Calculated properties

Sn2NiF6 in P-3, (10-10) surface, 10.1 Å film
functional: HSE03
theoretical band gap: 3.97 eV

RbSnBi in P63mc
functional: hybrid DFT (HSE06)
theoretical gap between filled and empty levels: 0.176 eV

N3Ti4 in I4/mmm
functional: DFT (PBEsol)
volume: 10.5 Å³/atom

Ga8RuZr2 in P4/mmm, neutral vacant Ru site (Va_Ru), 44-atom supercell, elemental reference states
functional: PET-MAD-S 1.6 (machine-learned potential)
formation energy: 1.26 eV

Ga3Al2P3Sb2 in R3m, Si substituting for Sb (next to 4 Ga), 1 in 8
functional: DFT (PBEsol)
substitution energy: 0.12 eV

As4In7P3 in R3m, neutral vacant In site (Va_In) (site 2 of 7), 42-atom supercell, elemental reference states
functional: DFT (PBEsol)
formation energy: 3.38 eV

AgMg2Pt9 in P4/mmm, Cu incorporated on the Mg sublattice (Cu_Mg), on 1 of 4 sublattice sites
functional: rev-vdW-DF2
remark: doubtful: it includes the strain energy of another functional's geometry
substitution energy: 2.00 eV

Pb6S5Se in P-3m1, neutral Pb vacancy (site 3 of 3), 36-atom cell
functional: hybrid DFT (HSE06)
theoretical widest gap near the Fermi level: 0.972 eV

InLiNiZr in F-43m, Cu incorporated on the Ni sublattice (Cu_Ni), on 1 of 8 sublattice sites
functional: DFT (PBEsol)
remark: doubtful
net spin moment of the cell: 0.204 μB
largest spin moment on one atom: 0.019 μB

MnPbSc in P4/nmm
functional: MACE-MPA-0 (machine-learned potential)
elastic constant C44: 15.17 GPa
Poisson's ratio (Hill average): 0.318
longitudinal speed of sound in a polycrystal: 3.457 km/s
transverse speed of sound in a polycrystal: 1.788 km/s
elastic Debye temperature: 213.9 K

(0 0 1)-oriented GeMnSc surface in P4/nmm, 13.4 Å thick
functional: optB86b-vdW
remark: doubtful: it includes the strain energy of another functional's geometry
surface energy: 1.15 J/m2

MoNbSe4 in R3m, neutral interstitial Nb (Nb_i), 24-atom host supercell
functional: DFT-LDA
remark: doubtful: the average over energy may be far from the value at the Fermi level itself, and can even change the other way
density of states within about 0.4 eV of the Fermi level: 0.444 states/eV per atom

KPbBr3 in Cmcm
functional: DFT (r2SCAN)
theoretical band gap: 3.26 eV

(1 0 1)-oriented AlCuGa surface in P4/nmm, 9.9 Å thick
functional: GAM
remark: doubtful: it includes the strain energy of another functional's geometry
surface energy: 1.10 J/m2

Ni6S2Si in I4mm, Ga incorporated on the Si sublattice (Ga_Si), on 1 of 4 sublattice sites
functional: DFT (PBEsol)
density of states within about 0.4 eV of the Fermi level: 0.621 states/eV per atom

(1 0 0)-oriented CoFe4Ni2Pd surface in I4mm, 3.6 Å thick
functional: DFT (PBEsol)
magnetic moment: 1.89 μB/atom

Al7As4P3 in R3m, Cd incorporated on the Al sublattice (Cd_Al) (site 2 of 7), on 1 of 21 sublattice sites
functional: hybrid DFT (HSE06)
remark: doubtful: it includes the strain energy of another functional's geometry
substitution energy: 2.20 eV

AlB3N2P2 in Cm, sheet, 2 layers
functional: rSCAN
remark: doubtful
electron affinity: 3.76 eV

AlGa3P3Sb in Amm2, neutral Ga antisite on the Al site (Ga_Al), 32-atom supercell, elemental reference states
functional: hybrid DFT (HSE06)
remark: doubtful: it includes the strain energy of another functional's geometry
formation energy: 0.22 eV

Cu3In2Pd4 in C2/m
functional: hybrid DFT (HSE06)
formation energy: -0.47 eV/atom

CdSe, (10-10)-oriented film, about 11 Å thick, with sulfur in place of the outermost selenium
functional: MS2
electron affinity: 4.40 eV

(0 0 1)-oriented Nb5Se4 surface in I4/m, 5.1 Å thick
functional: hybrid DFT (HSE06)
theoretical band gap: 0.00 eV
experimental value: bulk Nb5Se4 (I4/m): band gap 0 eV (a metal, no gap)

(0001)-oriented AgAu2Zn4 surface in R-3m, 6.9 Å thick
functional: hybrid DFT (HSE06)
density of states within about 0.2 eV of the Fermi level: 0.305 states/eV per atom

Ga3Hf2Ir in R-3m
functional: DFT (PBEsol)
density of states within about 0.4 eV of the Fermi level: 0.604 states/eV per atom

AlB2-type B2U
functional: DFT (PBEsol)
density of states within about 0.2 eV of the Fermi level: 0.882 states/eV per atom
mean Fermi velocity: 2.702 10⁵ m/s

IrIn6Se2S in P1, Sn substituting for In (site 6 of 6), 5.56% Sn
functional: hybrid DFT (HSE06)
remark: doubtful: the average over energy may be far from the value at the Fermi level itself, and can even change the other way
density of states within about 0.4 eV of the Fermi level: 0.131 states/eV per atom

(1 1 0)-oriented Fe4Hf5Nb surface in P4/mmm, 6.6 Å thick
functional: hybrid DFT (HSE06)
density of states within about 0.2 eV of the Fermi level: 0.452 states/eV per atom
spin polarisation near the Fermi level: 14.35 %
largest spin moment on one atom: 2.680 μB

Cu2PSe4 in I-42m, (101) surface, 14.5 Å film
functional: DFT (PBEsol)
work function: 5.28 eV

FeN3Sr3 in P63/m, Ba incorporated on the Sr sublattice (Ba_Sr), on 1 of 12 sublattice sites
functional: hybrid DFT (HSE06)
remark: doubtful: it includes the strain energy of another functional's geometry
substitution energy: 0.29 eV

FeKO4RbTl in I-4
functional: DFT (r2SCAN)
remark: not the ground state
hole mass (harmonic mean over directions): 0.728 m_e
elastic constant C11: 103.5 GPa
elastic constant C12: 35.81 GPa
elastic constant C13: 42.51 GPa
elastic constant C33: 41.79 GPa
elastic constant C44: 21.58 GPa

IrCo3Ni in R3m
functional: DFT (PBEsol)
bulk modulus: 252 GPa

Pd3As in P1, neutral H interstitial, 32-atom cell
functional: DFT (r2SCAN)
density of states within about 0.4 eV of the Fermi level: 0.376 states/eV per atom